formula  space group  method  largest atomic moment [μB]  magnetisation [T]  size of the spin polarisation at Fermi level [%]  lead of parallel spins over the best other order [meV per magnetic atom]  observed
orthorhombic FeNiSi  #62  r²SCAN  2.32  0.00  0.00  -17  -
AlB2-type CrB2  -  PBEsol  1.02  0.00  0.00  -31  ordered moment = 0.5 μB (for Cr, in a cycloidal order, by neutron scattering, on a very thin sample)